crystal & symmetry & case & method & remark & result & lab value \\
\hline
Mg4HgO5 & I4/m & - & rSCAN & - & calculated electronic band gap 1.33 eV & - \\
As2Sb2SeSTe4 & P2/m & - & HSE06+D3(BJ) & - & lowest ω$_{opt}$(Γ) (< 0 if imaginary) 51.53 cm-1 & - \\
PSeBr & R3m, #160 & - & rev-vdW-DF2 & - & ΔE$_{f}$ -0.23 eV atom⁻¹ & - \\
K$_{2}$NaAuO & P4/mmm, #123 & - & PBEsol & without LO-TO splitting & highest phonon wavenumber at q = 0 (without LO–TO splitting) 403 cm-1 & - \\
RbH & R3m, #160 & lattice parameters set to CsH values & BLYP & - & calculated electronic band gap 2.82 eV & unstrained RbH (Fm-3m): band gap = 4.91 eV (powder, optical transmission) \\
HfTi$_{2}$S$_{6}$ & P$\bar{3}$1m, #162 & - & B1WC & - & calculated electronic band gap 1.12 eV & - \\
Ir$_{4}$Mg$_{4}$AlB & C2/m, #12 & - & BEEF-vdW & - & ΔE$_{f}$ -0.48 eV atom⁻¹ & - \\
rutile MoO$_{2}$ & P4$_{2}$/mnm, #136 & under +1.2% shear between [110] and [001] & PBEsol & - & lowest ω$_{opt}$(Γ) (< 0 if imaginary) 145.6 cm-1 & - \\
W$_{4}$Rh & R$\bar{3}$m, #166 & - & PBEsol & - & electrical resistivity at 300 K 46.8 micro-ohm cm & - \\
TiPtO$_{4}$ & I4$_{1}$md, #109 & - & r2SCAN & - & a-axis lattice constant 6.497 Å; c-axis length 6.086 Å; volumetric mass density 7.936 g/cm3; nearest-neighbor distance averaged over all atoms 1.947 Å & - \\
In$_{2}$Ga$_{3}$As$_{4}$Sb & R3m, #160 & lattice parameters set to In$_{2}$Ga$_{3}$P$_{4}$Sb values & PET-MAD-S 1.6 (machine-learned potential) & - & lowest ω$_{opt}$(Γ) (< 0 if imaginary) 32.11 cm-1 & - \\
Cd$_{2}$As$_{2}$O$_{7}$ & C2/c, #15 & - & r²SCAN+rVV10 & - & mean atomic volume 13.6 A^3/atom & Cd2As2O7 (C2/m): volume = 13.55 Å³/atom (293 K, diffraction) \\
zinc-blende GaN & F$\bar{4}$3m, #216 & -3% isotropic strain within the (110) plane & HSE06 & - & calculated electronic band gap 3.13 eV & unstrained GaN (zincblende, F-43m): band gap = 3.3 eV (0 K) \\
ZnPbAs$_{2}$ & I$\bar{4}$2d, #122 & - & PET-OMat-S (machine-learned potential) & without LO-TO splitting & highest phonon wavenumber at q = 0 (without LO–TO splitting) 223 cm-1 & - \\
In$_{4}$SSe & C2/m, #12 & +1% isotropic strain within the (001) plane & PET-OMAD-S (machine-learned potential) & - & lowest ω$_{opt}$(Γ) (< 0 if imaginary) 35.68 cm-1 & - \\
TiSiC$_{2}$ & P$\bar{4}$m2, #115 & - & LDA & doubtful: it includes the strain energy of another functional's geometry & ΔE$_{f}$ 0.00 eV atom⁻¹ & - \\
Ba$_{3}$CaSe$_{4}$ & P4/mmm, #123 & - & r²SCAN+D3(BJ)-ATM & - & calculated electronic band gap 2.27 eV & - \\
B2AsSb & P-4m2 & -1.5% uniaxial strain along [001] & r2SCAN & - & strain energy E$_{s}$ 2.407 meV per atom; tension-positive uniaxial stress -3.173 GPa & - \\
LaCoP & I41md & +0.8% biaxial strain in the (001) plane & r2SCAN & - & mean atomic volume 19.0 A^3/atom & - \\
Ti$_{2}$S$_{2}$SeTe & P3m1, #156 & - & r²SCAN+rVV10 & - & mean density of states in a window of roughly ±0.2 eV centred on E$_{F}$ 0.367 states/eV per atom & - \\
TaNb$_{3}$AsBi$_{3}$ & Pmm2, #25 & - & PBEsol & - & ΔE$_{f}$ 0.10 eV atom⁻¹ & - \\
B27 TiSi & - & under +3.38% shear between [100] and [010] & r2SCAN & - & lowest ω$_{opt}$(Γ) (< 0 if imaginary) 173.4 cm-1 & - \\
MgS & P4$_{2}$/mnm, #136 & - & PET-OMAD-S (machine-learned potential) & - & mean atomic volume 23.5 A^3/atom & MgS (Fm-3m): volume = 17.61 Å³/atom (diffraction) \\
CsNaBr$_{2}$ & R$\bar{3}$m, #166 & at a pressure of 3 GPa & HSE06+BSE & - & n(589 nm) with excitonic effects 1.928 & - \\
YGaO$_{2}$Se & P4mm, #99 & - & r2SCAN & - & volumetric mass density 5.476 g/cm3; nearest-neighbor distance averaged over all atoms 2.124 Å; a-axis lattice constant 3.764 Å; c-axis length 5.771 Å; average first-shell bond length around the Se site 2.364 Å & - \\
Sc$_{3}$HfAl$_{2}$C$_{2}$ & P3m1, #156 & - & SevenNet-l3i5 (machine-learned potential) & - & lowest ω$_{opt}$(Γ) (< 0 if imaginary) 62.21 cm-1 & - \\
Ta2GaC & R3m & - & PBEsol & - & ⟨ρλ⟩ (orientational average) 12.66 10⁻¹⁶ Ω m²; ab-plane ρ × λ 9.373 10⁻¹⁶ Ω m²; ρ$_{0λ}$ along c 42.29 10⁻¹⁶ Ω m²; Voigt-Reuss-Hill Poisson ratio ν$_{VRH}$ 0.250; longitudinal wave velocity of the polycrystalline aggregate 5.391 km/s; speed of sound (shear waves, polycrystal) 3.112 km/s & - \\
chalcopyrite CdGeP2 & I-42d & -1% uniaxial strain along [001] & r2SCAN & - & lowest ω$_{opt}$(Γ) (< 0 if imaginary) 64.44 cm-1 & - \\
Sc2Si2Se7 & C2/m & - & PBEsol & - & ΔE$_{f}$ -0.79 eV atom⁻¹ & - \\
In2GaBi3 & I-4m2 & - & PET-OMat-S (machine-learned potential) & metallic, and in good metals electrons carry most of the heat; the lattice part leaves out scattering by electrons, so may be too high & lowest ω$_{opt}$(Γ) (< 0 if imaginary) 24.89 cm-1; κ$_{l}$,avg (300 K) 4.156 W/(m K); lattice thermal conductivity perpendicular to the c axis at room temperature 4.479 W/(m K); κ$_{ph}$ ∥ c at room temperature 3.509 W/(m K); orientation-averaged phonon thermal conductivity at room temperature for isotopically pure material 4.161 W/(m K) & - \\
Ca$_{2}$ZrTiO$_{6}$ & C2/m, #12 & lattice parameters set to Sr$_{2}$ZrTiO$_{6}$ values & PBEsol & doubtful: two programs disagree under PBEsol & lowest ω$_{opt}$(Γ) (< 0 if imaginary) -57.21 cm-1 & - \\
PTaO$_{4}$ & Cm, #8 & - & vdW-DF-cx & doubtful: it includes the strain energy of another functional's geometry & ΔE$_{f}$ -2.19 eV atom⁻¹ & - \\